With PET-OMat-S (machine-learned potential), we obtain for a neutral S-on-Pt antisite (next to 2 S and 4 Se) in Pt2SSe3 [Cm] (36-atom cell, from the pure elements) (remark: doubtful: it includes the strain energy of another functional's geometry) a defect formation enthalpy ΔH_f of 2.27 eV.

Calculations on a (100) slab of Na2MgCl4 [Pbam, no. 55] (d_slab = 10.3 Å) with PBEsol yield an electron affinity of 2.83 eV.

Calculations on V_Sn^{0} in CsRbSnCl6 [F-43m, no. 216] (36-atom simulation cell, with respect to the elemental phases) with LDA yield a defect formation enthalpy ΔH_f of 7.82 eV.

When undoped WSe2 (P63/mmc) is measured, the band gap is 1.35 eV (295 K, optical absorption and photoresponse). Calculations on Br_Se in 2H-tungsten(IV) selenide (25% Br-doped, under +1% (0001) epitaxial strain) with PBE+D3(BJ) yield a calculated largest eigenvalue gap in the neighborhood of the Fermi level of 0.310 eV and a calculated energy separation between the highest filled and lowest empty states of 0.000 eV.

With WC, we obtain for a (001) slab of rock salt potassium fluoride (d_slab = 21.3 Å) an electron affinity of 0.67 eV.

With PBE+D3(BJ), we obtain for Se substituting for S (site 3 of 4) in Ta2CuS4 [P3m1] (1 in 16) (remark: doubtful) an electronic density of states near the Fermi level (within about 0.4 eV) of 0.343 states/eV per atom.

In experiments on SrPt2 (Fd-3m), a = 7.742 Å (Cu2Mg type (C15), X-ray diffraction). With r2SCAN, we obtain for C15 SrPt2 a lattice parameter a of 7.828 Å.

With HSE06@PBE, we obtain for Al_In^{0} (site 3 of 3) in In3Ga2AlP6 [P3m1, no. 156] (periodic cell with 36 atoms) (remark: doubtful) a calculated largest eigenvalue gap in the neighborhood of the Fermi level of 1.582 eV.

Calculations on the (10-10) surface of BaCl2 [P-62m] (20.8 Å film) with PBEsol yield an average distance from each atom to its closest neighbor of 3.068 Å, a film thickness measured between the outermost atomic centers of 19.61 Å and a min. internuclear distance of 2.943 Å.

With PBE, we obtain for ordered Mg0.5Zn0.5Al2Se4 [F-43m, no. 216] an effective mass of electrons of 0.11 m_e.

With LDA, we obtain for Ta_Hf (next to 4 Al, 6 Hf and 2 Zr) in Hf2ZrAl [Pmm2, no. 25] (1 of 16 replaced) an electronic density of states near the Fermi level (within about 0.4 eV) of 0.891 states/eV per atom.

With RPBE, we obtain for the (0001) surface of α-Zr [P63/mmc] (7.7 Å film) an electronic density of states near the Fermi level (within about 0.2 eV) of 1.810 states/eV per atom.

Calculations on Sn_Ga (6-fold site) in Ga3Te4 [I4_1/amd, no. 141] (1 of 12 replaced) with PBEsol yield an electronic density of states near the Fermi level (within about 0.4 eV) of 0.328 states/eV per atom.

With PBE, we obtain for Fe4Co [I4/m, no. 87] an atomic volume of 11.6 Å3/atom.

With r2SCAN, we obtain for a (001) slab of epsilon-dititanium nitride [P4_2/mnm, no. 136] (d_slab = 6.0 Å) an electronic density of states near the Fermi level (within about 0.2 eV) of 0.959 states/eV per atom.

Calculations on As_S in a sheet of GaS (gallium monosulfide) (+1.2% in-plane biaxial strain, 12.5% As doping) with AM05 (remark: doubtful) yield a VBM depth below vacuum of 5.54 eV.

Calculations on a (10-10) slab of CuH (copper(I) hydride) [P6_3mc, no. 186] (d_slab = 9.8 Å) with PBEsol yield a VBM depth below vacuum of 4.38 eV.

Calculations on Ba4HfSnPb2O12 [I4/mmm, no. 139] with MACE-MPA-0+D3(BJ) (machine-learned potential) yield a formation energy of -2.48 eV/atom.

With PBE, we obtain for Bi_Pb (next to 2 Se and 4 Te) in ordered PbSn2Se1.5Te1.5 [P2/m, no. 10] (1 of 4 replaced) an energy of substitution of 0.86 eV.

As measured, Cd0.5Zn0.5S0.5Se0.5 (wurtzite, P63mc) has a band gap of 2.43 eV (film, 300 K, optical transmission). With PBE0, we obtain for Se_S^{0} in ordered Cd0.5Zn0.5S0.5Se0.5 [P3m1, no. 156] (periodic cell with 36 atoms) a calculated largest eigenvalue gap in the neighborhood of the Fermi level of 2.441 eV and a calculated energy separation between the highest filled and lowest empty states of 2.441 eV.

Calculations on AlGa2N3 [Imm2, no. 44] with r2SCAN yield an atomic volume of 11.0 Å3/atom.

Calculations on B4N3As [Pmm2, no. 25] with PBE+D3(BJ) yield an electronic density of states near the Fermi level (within about 0.4 eV) of 0.030 states/eV per atom.

Calculations on V_Si^{0} in CoNi3Si8 [Pm-3m, no. 221] (24-atom simulation cell, with respect to the elemental phases) with LDA (remark: doubtful: it includes the strain energy of another functional's geometry) yield a defect formation enthalpy ΔH_f of 1.92 eV.

With PET-OMat-S (machine-learned potential), we obtain for ordered PbSnTe1.5Se0.5 [I4/mmm, no. 139] (remark: doubtful: the cell and its end members may not have kept one structure) a mixing energy relative to PbSnTe2 and PbSnSe2 in the P4/mmm structure of 18.10 meV atom⁻¹.

Calculations on a sheet of In4TeSe2S with PBE (remark: doubtful) yield an electron affinity of 4.55 eV.

As measured, BN (P63mc) has a formation enthalpy of -263.2 kJ/mol (powder, 298.15 K, fluorine bomb calorimetry). With MS2, we obtain for w-boron nitride [P6_3mc, no. 186] (remark: doubtful: it includes the strain energy of another functional's geometry) a formation energy of -1.28 eV/atom.

With PBE, we obtain for ordered In0.5Al0.5P0.5Sb0.5 [Pm, no. 6] a v_t (polycrystal) of 2.556 km/s and a Θ_D (elastic) of 278.9 K.

Calculations on Te_Se^{0} (site 1 of 2) in a sheet of MoSeTe (periodic cell with 36 atoms) with optB88-vdW (remark: doubtful) yield a VBM depth below vacuum of 5.04 eV.

With LDA, we obtain for Fe substituting for Al (site 2 of 4) in Al2SeS [R3m] (6.25% Fe) (remark: doubtful: the moment doesn't fit the electron count, so bands are partly filled on this k-mesh) a cell spin magnetic moment of 3.236 Bohr magnetons and a maximum local spin moment of 2.913 Bohr magnetons.

In the lab, NiTe2 (P-3m1) shows a work function of 4.5 eV (single crystal, (0001) face, 300 K, low-energy cutoff in two-photon photoemission). With PBE, we obtain for a (10-10) slab of 1T-nickel ditelluride [P-3m1, no. 164] (d_slab = 6.6 Å) an electron work function of 4.96 eV.

Calculations on a (010) slab of NaY2ScS4 [C2/m, no. 12] (d_slab = 5.8 Å) with PBE yield an electronic density of states near the Fermi level (within about 0.2 eV) of 0.514 states/eV per atom.

As measured, GeS2 (amorphous) has an optical gap of 3.2 eV (298 K, approximate). With PBE+D3(BJ), we obtain for GeS2 (germanium(IV) sulfide) [P4_2/nmc, no. 137] a calculated band gap of 1.05 eV.